{"compound": "tetragonal CdSnZn2Te4", "space_group": "I-4", "system": "-0.75% biaxial strain in the (001) plane", "method": "HSE06", "unit cell dimension a [Å]": 6.530, "lattice constant c [Å]": 12.84, "calculated density [g/cm^3]": 5.289, "mean NN distance [Å]": 2.745, "minimum distance from Cd to its nearest neighbors [Å]": 2.863, "largest Cd–ligand distance in the first coordination shell [Å]": 2.863}
{"compound": "RhSn4", "space_group": "P3121", "system": "at 1.5 GPa", "method": "r2SCAN", "unit cell dimension a [Å]": 6.791, "lattice constant c [Å]": 8.610, "calculated density [g/cm^3]": 8.370, "mean NN distance [Å]": 2.749, "minimum distance from Rh to its nearest neighbors [Å]": 2.717, "largest Rh–ligand distance in the first coordination shell [Å]": 2.842, "experimental value": "RhSn4 (P3121) at ambient pressure: a = 6.774, c = 8.614 Å (single crystal, single-crystal X-ray diffraction)"}
{"compound": "MoO2", "space_group": "Pa-3", "method": "r2SCAN", "unit cell dimension a [Å]": 5.006, "calculated density [g/cm^3]": 6.776, "mean NN distance [Å]": 2.046, "minimum distance from Mo to its nearest neighbors [Å]": 2.046, "largest Mo–ligand distance in the first coordination shell [Å]": 2.046, "experimental value": "MoO2 (P21/c): density = 6470 kg/m³ (298 K)"}
{"compound": "orthorhombic Ga4Al3N3As4", "space_group": "Imm2", "method": "r2SCAN", "unit cell dimension a [Å]": 3.668, "lattice constant b [Å]": 3.676, "lattice constant c [Å]": 35.23, "calculated density [g/cm^3]": 4.905, "mean NN distance [Å]": 2.188, "minimum distance from Ga to its nearest neighbors [Å]": 2.040}
{"compound": "triclinic C4H12I4N2", "space_group": "P-1", "system": "at 3 GPa", "method": "HSE06", "unit cell dimension a [Å]": 6.364, "lattice constant b [Å]": 7.158, "lattice constant c [Å]": 7.818, "calculated density [g/cm^3]": 3.508, "mean NN distance [Å]": 1.359, "minimum distance from C to its nearest neighbors [Å]": 1.084, "experimental value": "C4H12I4N2 (P-1): a = 6.515, b = 7.495, c = 8.13 Å (single crystal, 295 K, single-crystal X-ray diffraction, on the paper's own axes)"}
{"compound": "MnPtRh2", "space_group": "P4/mmm", "system": "at 2.5 GPa", "method": "r2SCAN", "unit cell dimension a [Å]": 3.828, "lattice constant c [Å]": 3.824, "calculated density [g/cm^3]": 13.51, "mean NN distance [Å]": 2.706, "mean Rh-site bond distance (CN = 12) [Å]": 2.706}
{"compound": "orthorhombic Mn3Co2PtNi2", "space_group": "Fmm2", "system": "+2.4% biaxial strain in the (001) plane", "method": "PBEsol", "remark": "doubtful", "unit cell dimension a [Å]": 7.219, "lattice constant b [Å]": 7.294, "lattice constant c [Å]": 7.136, "calculated density [g/cm^3]": 10.52, "mean NN distance [Å]": 2.487, "minimum distance from Pt to its nearest neighbors [Å]": 2.528}
{"compound": "Y3NiZn2Al3", "space_group": "P-62m", "method": "r2SCAN", "unit cell dimension a [Å]": 6.989, "lattice constant c [Å]": 4.144, "calculated density [g/cm^3]": 5.088, "mean NN distance [Å]": 2.717, "minimum distance from Zn to its nearest neighbors [Å]": 2.776, "largest Zn–ligand distance in the first coordination shell [Å]": 2.970}
{"compound": "rhombohedral YNbNi2Sn2", "space_group": "R3m", "method": "r2SCAN", "unit cell dimension a [Å]": 4.323, "lattice constant c [Å]": 21.67, "calculated density [g/cm^3]": 7.623, "mean NN distance [Å]": 2.552}
{"compound": "monoclinic Ta5W2", "space_group": "C2/m", "method": "r2SCAN", "unit cell dimension a [Å]": 10.33, "lattice constant b [Å]": 3.257, "lattice constant c [Å]": 7.312, "calculated density [g/cm^3]": 17.39, "mean NN distance [Å]": 2.763, "interaxial angle β in the conventional cell [°]": 98.79}
{"compound": "tetragonal In (indium metal)", "space_group": "I4/mmm", "method": "PBEsol", "unit cell dimension a [Å]": 3.807, "lattice constant c [Å]": 3.559, "calculated density [g/cm^3]": 7.392, "mean NN distance [Å]": 3.227, "experimental value": "a = 4.594 Å (face-centred tetragonal, face-centred tetragonal cell), density = 7.31 g/cm³ (A6, 298 K)"}
{"compound": "tetragonal Pt8Al", "space_group": "I4/mmm", "system": "-2% uniaxial strain along [001]", "method": "r2SCAN", "unit cell dimension a [Å]": 8.395, "lattice constant c [Å]": 3.836, "calculated density [g/cm^3]": 19.50, "mean NN distance [Å]": 2.726, "minimum distance from Pt to its nearest neighbors [Å]": 2.715, "largest Pt–ligand distance in the first coordination shell [Å]": 2.860}
{"compound": "Nb3SnS5Se3", "space_group": "P3m1", "method": "r2SCAN+rVV10", "unit cell dimension a [Å]": 3.514, "lattice constant c [Å]": 24.12, "calculated density [g/cm^3]": 5.115, "mean NN distance [Å]": 2.543, "minimum distance from S to its nearest neighbors [Å]": 2.491, "largest S–ligand distance in the first coordination shell [Å]": 2.504}
{"compound": "tetragonal Pd9Ni2Au", "space_group": "P4/mmm", "system": "at 6 GPa", "method": "PBEsol", "unit cell dimension a [Å]": 3.809, "lattice constant c [Å]": 11.37, "calculated density [g/cm^3]": 12.81, "mean NN distance [Å]": 2.653, "minimum distance from Pd to its nearest neighbors [Å]": 2.643, "largest Pd–ligand distance in the first coordination shell [Å]": 2.769}
{"compound": "rhombohedral Pb2CGe", "space_group": "R3m", "method": "r2SCAN", "unit cell dimension a [Å]": 4.091, "lattice constant c [Å]": 20.87, "calculated density [g/cm^3]": 8.219, "mean NN distance [Å]": 2.426, "minimum distance from C to its nearest neighbors [Å]": 2.295, "largest C–ligand distance in the first coordination shell [Å]": 2.452}
{"compound": "monoclinic ordered In0.6Al0.4P", "space_group": "C2/m", "system": "-1.2% biaxial strain in the (001) plane", "method": "r2SCAN", "unit cell dimension a [Å]": 12.39, "lattice constant b [Å]": 3.698, "lattice constant c [Å]": 9.338, "calculated density [g/cm^3]": 4.943, "mean NN distance [Å]": 2.576, "minimum distance from Al to its nearest neighbors [Å]": 2.506}
{"compound": "Nb3Si2", "space_group": "P4/mbm", "system": "at 5 GPa", "method": "r2SCAN", "unit cell dimension a [Å]": 6.679, "lattice constant c [Å]": 3.470, "calculated density [g/cm^3]": 7.185, "mean NN distance [Å]": 2.514, "minimum distance from Nb to its nearest neighbors [Å]": 2.571, "largest Nb–ligand distance in the first coordination shell [Å]": 2.663}
{"compound": "hexagonal TiMoInC", "space_group": "P63mc", "method": "r2SCAN", "unit cell dimension a [Å]": 3.104, "lattice constant c [Å]": 14.04, "calculated density [g/cm^3]": 7.673, "mean NN distance [Å]": 2.325}
{"compound": "brownmillerite Sr2In2O5", "space_group": "Ima2", "system": "-0.8% biaxial strain in the (100) plane", "method": "r2SCAN", "unit cell dimension a [Å]": 16.03, "lattice constant b [Å]": 6.031, "lattice constant c [Å]": 5.800, "calculated density [g/cm^3]": 5.746, "mean NN distance [Å]": 2.163, "minimum distance from In to its nearest neighbors [Å]": 2.030, "experimental value": "Sr2In2O5 (Ima2): a = 15.84, b = 6.049, c = 5.81 Å (diffraction, on the paper's own axes)"}
{"compound": "cubic Cs3SO4H", "space_group": "P-43m", "system": "+2% uniaxial strain along [111]", "method": "HSE06", "unit cell dimension a [Å]": 6.032, "calculated density [g/cm^3]": 3.752, "mean NN distance [Å]": 2.158, "minimum distance from O to its nearest neighbors [Å]": 1.476, "largest O–ligand distance in the first coordination shell [Å]": 1.476, "mean strain normal to the load axis [%]": -0.516}
{"compound": "orthorhombic FeCo6Pd", "space_group": "Pmm2", "method": "PBEsol", "unit cell dimension a [Å]": 2.525, "lattice constant b [Å]": 8.106, "lattice constant c [Å]": 4.346, "calculated density [g/cm^3]": 9.629, "mean NN distance [Å]": 2.442}
{"compound": "NiCo3Si8", "space_group": "Cmmm", "method": "r2SCAN", "unit cell dimension a [Å]": 7.533, "lattice constant b [Å]": 10.65, "lattice constant c [Å]": 3.759, "calculated density [g/cm^3]": 5.070, "mean NN distance [Å]": 2.294, "minimum distance from Co to its nearest neighbors [Å]": 2.289}
{"compound": "MgIrRhAl", "space_group": "F-43m", "method": "r2SCAN", "unit cell dimension a [Å]": 6.050, "calculated density [g/cm^3]": 10.39, "mean NN distance [Å]": 2.620, "minimum distance from Rh to its nearest neighbors [Å]": 2.620, "largest Rh–ligand distance in the first coordination shell [Å]": 2.620}
{"compound": "monoclinic ordered MgSnP1.5As0.5", "space_group": "C2", "method": "HSE06", "unit cell dimension a [Å]": 13.01, "lattice constant b [Å]": 5.926, "lattice constant c [Å]": 5.962, "calculated density [g/cm^3]": 3.683, "mean NN distance [Å]": 2.534, "interaxial angle β in the conventional cell [°]": 117.1}
{"compound": "monoclinic Ca2Fe2N3", "space_group": "C2/m", "method": "PBEsol", "unit cell dimension a [Å]": 9.735, "lattice constant b [Å]": 3.229, "lattice constant c [Å]": 5.536, "calculated density [g/cm^3]": 4.642, "mean NN distance [Å]": 1.985, "interaxial angle β in the conventional cell [°]": 106.0}
{"compound": "orthorhombic CoNiSi", "space_group": "Pnma", "system": "at 10 GPa", "method": "r2SCAN", "unit cell dimension a [Å]": 4.838, "lattice constant b [Å]": 3.616, "lattice constant c [Å]": 6.908, "calculated density [g/cm^3]": 8.008, "mean NN distance [Å]": 2.260, "minimum distance from Co to its nearest neighbors [Å]": 2.269, "experimental value": "CoNiSi (Pnma): a = 4.964 Å (powder, Guinier X-ray diffraction, on the paper's own axes)"}
{"compound": "trigonal Hf2NbSe2Te4", "space_group": "P3m1", "method": "r2SCAN+D3(BJ)", "unit cell dimension a [Å]": 3.786, "lattice constant c [Å]": 19.84, "calculated density [g/cm^3]": 7.537, "mean NN distance [Å]": 2.778}
{"compound": "triclinic ordered CoPTe0.625Se0.375", "space_group": "P1", "system": "-2% biaxial strain in the (001) plane", "method": "HSE06", "unit cell dimension a [Å]": 5.603, "lattice constant b [Å]": 5.706, "lattice constant c [Å]": 11.54, "calculated density [g/cm^3]": 7.176, "mean NN distance [Å]": 2.269, "minimum distance from Se to its nearest neighbors [Å]": 2.328}
{"compound": "Rb2MnBr4", "space_group": "I4/mmm", "method": "HSE06", "remark": "not the ground state", "unit cell dimension a [Å]": 5.398, "lattice constant c [Å]": 17.05, "calculated density [g/cm^3]": 3.646, "mean NN distance [Å]": 2.906}
{"compound": "triclinic N (elemental nitrogen)", "space_group": "P-1", "system": "+0.75% uniaxial strain along [010]", "method": "rev-vdW-DF2", "unit cell dimension a [Å]": 3.928, "lattice constant b [Å]": 3.977, "lattice constant c [Å]": 5.235, "calculated density [g/cm^3]": 1.138, "mean NN distance [Å]": 1.111, "minimum distance from N to its nearest neighbors [Å]": 1.111, "experimental value": "unstrained N2 (face-centred cubic, Pa-3): density = 1.026 g/cm³ (single crystal)"}
{"compound": "Ge3Sn8C", "space_group": "P3m1", "system": "+3% biaxial strain in the (0001) plane", "method": "r2SCAN", "unit cell dimension a [Å]": 4.452, "lattice constant c [Å]": 21.09, "calculated density [g/cm^3]": 5.411, "mean NN distance [Å]": 2.587, "minimum distance from Sn to its nearest neighbors [Å]": 2.632, "largest Sn–ligand distance in the first coordination shell [Å]": 2.842}
{"compound": "orthorhombic ordered Mg0.25Hg0.75S0.25Te0.75", "space_group": "Amm2", "method": "r2SCAN", "unit cell dimension a [Å]": 4.535, "lattice constant b [Å]": 9.046, "lattice constant c [Å]": 12.72, "calculated density [g/cm^3]": 6.622, "mean NN distance [Å]": 2.686}